crystal	symmetry	case	method	remark	result	measured
α-AlLiO<sub>2</sub>	R-3m	pressure: 12 GPa	HSE06@PBE	-	calculated band gap 8.82 eV	-
NbTi<sub>2</sub>Ge<sub>6</sub>	C222	-	PET-OMat-S (machine-learned potential)	-	lowest zone-centre optic mode frequency (negative when imaginary) 90.07 cm⁻¹	-
Ge<sub>2</sub>NI	Pmn2<sub>1</sub>	-	GLLB-SC	-	calculated band gap 1.37 eV	-
ordered Zn<sub>2</sub>Ge<sub>0.5</sub>Si<sub>0.5</sub>O<sub>4</sub>	I-4	under uniaxial strain of +2% in the [110] direction, other dimensions fixed	DFT (r2SCAN)	-	m<sub>e</sub>* 0.31 m_0	-
GeSi3	P3m1	-	PET-MAD-S 1.6 (machine-learned potential)	-	enthalpy of formation 0.01 eV atom⁻¹	-
WTeMoO<sub>9</sub>	P3m1	+1.5% shear, axes [0001] and [1-100]	DFT (PBEsol)	-	strain energy per atom 1.419 meV/atom; shear stress τ 3.018 GPa	-
ZnCd<sub>2</sub>SeTe<sub>2</sub>	Imm2	+2.25% shear, axes [010] and [001]	DFT (PBE)	-	m<sub>e</sub>* 0.06 m_0	-
YbTiWO6	P4mm	on the lattice of YbSnWO6	DFT (PBE)	-	DOS near E<sub>F</sub> (about ±0.2 eV) 0.737 states/eV per atom	-
Mo<sub>2</sub>GeO<sub>2</sub>	-	ultrathin sheet	DFT (PBEsol)	-	average nearest-neighbour interatomic distance 1.979 Å; thickness d from the bottommost to the topmost atom 5.718 Å; lattice constant a 3.216 Å; Mo-site bond length averaged over the 2 nearest neighbours 1.838 Å	-
BaPbTi2O6	Amm2	-0.75% biaxial strain in the (001) plane	PET-OMAD-S+D3(BJ) (machine-learned potential)	-	atomic volume 12.1 Å³ per atom	-
GeSn4S2Te3	I4mm	at 1 GPa	DFT (PBEsol)	-	atomic volume 26.8 Å³ per atom	-
Sn<sub>2</sub>CuSbBr<sub>8</sub>	P4mm	-	DFT (PBE)	-	m<sub>e</sub>* 1.28 m_0	-
Ga<sub>2</sub>Te<sub>5</sub>	I4/m	-	rev-vdW-DF2	-	atomic volume 32.3 Å³ per atom	-
ordered In<sub>0.5</sub>Ga<sub>0.5</sub>Te<sub>0.5</sub>Se<sub>0.5</sub>	P2/m	+0.8% [001] uniaxial strain	DFT (r2SCAN)	-	DOS near E<sub>F</sub> (about ±0.4 eV) 0.343 states/eV per atom; strain energy per atom 0.196 meV/atom; uniaxial stress (tension positive) 0.371 GPa	-
ordered Cd<sub>0.25</sub>Hg<sub>0.25</sub>Zn<sub>0.5</sub>Se	P3m1	-	PET-OMAD-S (machine-learned potential)	-	lowest zone-centre optic mode frequency (negative when imaginary) 23.14 cm⁻¹	-
rutile MgF<sub>2</sub>	-	-	DFT (PBEsol)	-	atomic volume 11.0 Å³ per atom	volume = 10.87 Å³/atom (diffraction)
Sn<sub>5</sub>SiGe<sub>6</sub>	P3m1	(11-20) biaxial strain, ε = -3%	DFT (PBEsol)	-	calculated band gap 0.00 eV	-
SnSi4Ge5	I-4	+1% uniaxial strain along [100]	GFN1-xTB (tight binding)	-	m<sub>e</sub>* 0.32 m_0	-
AgCu4NiSn2	Pm	-0.8% biaxial strain in the (010) plane	DFT (r2SCAN)	-	atomic volume 14.5 Å³ per atom	-
MnMg<sub>7</sub>	Fm-3m	-	MACE-MPA-0 (machine-learned potential)	not the ground state	enthalpy of formation 0.10 eV atom⁻¹	-
MoSn2	P6222	-	DFT (PBEsol)	-	atomic volume 19.1 Å³ per atom	-
NiCo<sub>4</sub>Si<sub>10</sub>	R-3m	(0001) biaxial strain, ε = +2%	SevenNet-0 (machine-learned potential)	-	atomic volume 13.2 Å³ per atom	-
PbCdSSe	Cm	-	PET-OMat-S (machine-learned potential)	-	polycrystalline shear modulus in the Voigt-Reuss-Hill approximation 6.00 GPa; Young's modulus E in the Hill approximation 16.55 GPa; ν<sub>H</sub> 0.378; longitudinal acoustic velocity (polycrystalline average) 2.284 km s⁻¹; polycrystalline transverse sound velocity 1.011 km s⁻¹; Debye temperature from elastic wave velocities 108.8 K	-
delta-WN	-	-	DFT (PBE)	-	Debye temperature from elastic wave velocities 492.8 K	-